Al1 As2 Ga2 P1 (P3m1), biaxially strained by -0.75% in the (11-20) plane by DFT-r2SCAN -> calculated band gap 1.51 eV
B4P2AsSb (Cm) by DFT-r2SCAN (remark: without LO-TO splitting) -> highest zone-center phonon 768 cm⁻¹
MgB12C2 (R-3m) by PET-OMAD-S (machine-learned potential) -> volume 7.7 Å³ per atom
Ge1 O6 Ti2 (C222) by DFT-PBEsol (remark: doubtful) -> hole mass (harmonic mean over directions) 2.286 m_e
Cu6 S4 Se1 Te1 (P3m1) by DFT-PBEsol (remark: doubtful) -> lattice constant c 18.84 Å
Ga1 In1 Se2 (Pmn21) by DFT-PBEsol (remark: doubtful) -> mean electronic relative permittivity 13.85, long-wavelength refractive index (mean over directions) 3.722
double perovskite Ba2ScNbO6 (Fm-3m) by DFT-PBE -> bulk modulus 143 GPa
Na2MgSn (P63/mmc), +1% uniaxial strain along [0001] by MACE-MPA-0+D3(BJ) (machine-learned potential) -> volume 26.2 Å³ per atom; vs lab value: unstrained Na2MgSn (P63/mmc): volume 27.85 Å³/atom (293 K, diffraction)
Ru2CoCu (Pmm2) by DFT-PBEsol -> density of states within about 0.2 eV of the Fermi level 1.197 states/eV per atom, mean Fermi velocity 2.509 10⁵ m/s, spin polarisation near the Fermi level -22.87 %, largest spin moment on one atom 1.295 μB, Drude plasma energy (mean over directions) 4.731 eV, resistivity times mean free path, ρλ (mean over directions) 7.726 10⁻¹⁶ Ω m²
MnB2 (manganese diboride) (P6/mmm) by DFT-PBE (remark: not the ground state; without LO-TO splitting) -> highest zone-center phonon 851 cm⁻¹
Al3 Ga1 N4 (P-4m2), under 10 GPa by DFT-PBEsol -> lattice constant a 3.073 Å, lattice constant c 8.657 Å, density 4.198 g/cm³, mean distance to the nearest neighbour 1.872 Å, shortest distance from N to its first shell of neighbours 1.864 Å, longest distance from N to its first shell of neighbours 1.914 Å
Ag1 Au4 La2 Pb1 (R-3m) by LAK -> density of states within about 0.2 eV of the Fermi level 0.377 states/eV per atom
Pb2HfSnO6 (P4/mmm) by DFT-PBEsol (remark: doubtful) -> hole mass (harmonic mean over directions) 1.622 m_e
Al1 Sn1 Ti4 W2 (R-3m) by SevenNet-l3i5 (machine-learned potential) -> bulk modulus 152 GPa
Ta1 W2 (Fmmm), (001) plane strained biaxially by +2.4%, remaining dimensions unchanged by MACE-MPA-0 (machine-learned potential) -> energy relative to the unstrained cell 39.79 meV/atom, mean in-plane stress, positive in tension 14.56 GPa
Se5 Ta1 V1 (Pm), under 2 GPa by DFT-PBEsol -> longest distance from Se to its first shell of neighbours 2.499 Å, change in volume -8.757 %
Al1 N7 Y6 (C2/m) by SevenNet-l3i5 (machine-learned potential) (remark: without LO-TO splitting) -> highest zone-center phonon 559 cm⁻¹
Al7 Ni1 (P-6m2), biaxially strained by +0.75% in the (0001) plane by PET-OMat-S (machine-learned potential) -> volume 15.6 Å³ per atom
Co1 Fe1 Li2 O4 (C2/m) by DFT-HSE06 -> magnetic moment 0.62 μB per atom
Cr2 Hf1 N4 Ti1 (P2/m), +2.4% shear, axes [100] and [010] by DFT-PBEsol (remark: doubtful) -> magnetic moment 0.52 μB per atom
Ca1 Hf1 O2 S1 (P4/mmm) by DFT-PBEsol -> lowest optical phonon at the zone centre (negative if imaginary) -208.1 cm⁻¹
Li2 Nb1 O6 Ta1 (R-3) by DFT-r2SCAN -> lattice constant a 5.165 Å, lattice constant c 13.74 Å, density 6.021 g/cm³, mean distance to the nearest neighbour 1.983 Å
fluorite-type PtGa2 (Fm-3m) by revPBE+SOC -> density of states within about 0.2 eV of the Fermi level 0.413 states/eV per atom, mean Fermi velocity 9.466 10⁵ m/s
ilmenite-type lithium niobate (R-3) by DFT-PBE -> volume 11.5 Å³ per atom; vs lab value: volume 11.26 Å³/atom (diffraction)
Cu1 Ga1 Se1 Te1 (I212121) by DFT (LDA) -> volume 23.3 Å³ per atom
Ge3 N8 Si3 (Pm), biaxially strained by -0.75% in the (001) plane by PBEsol+D3(BJ) -> calculated smallest direct gap 3.373 eV
Cl1 H1 Li2 (P4/mbm) by PET-OMAD-S (machine-learned potential) -> lowest optical phonon at the zone centre (negative if imaginary) -229.3 cm⁻¹
anti-NiAs-type niobium nitride, uniaxially strained by +1.6% along [1-100], zero transverse strain by LAK -> calculated band gap 0.00 eV; vs lab value: unstrained NbN (δ, cubic, Fm-3m): band gap 0 eV (a metal, no gap)
CdTiO3 (cadmium titanate) (R3c) by vdW-DF2 -> formation energy -2.55 eV per atom; vs lab value: CdTiO3 (α): formation enthalpy -294.42 kcal/mol (298 K)
In1 La1 Sb1 (I41md), under 0.5 GPa by DFT-r2SCAN -> calculated band gap 0.00 eV
ZrTiO4 (zirconium titanate) (I41/a) by DFT-HSE06 -> calculated band gap 4.84 eV; vs lab value: ZrTiO4 (alloy, Pbcn): band gap 3.65 eV (diffuse reflectance at room temperature)
In1 O6 Sc2 Y1 (R32) by DFT-PBEsol -> electron effective mass 0.42 electron masses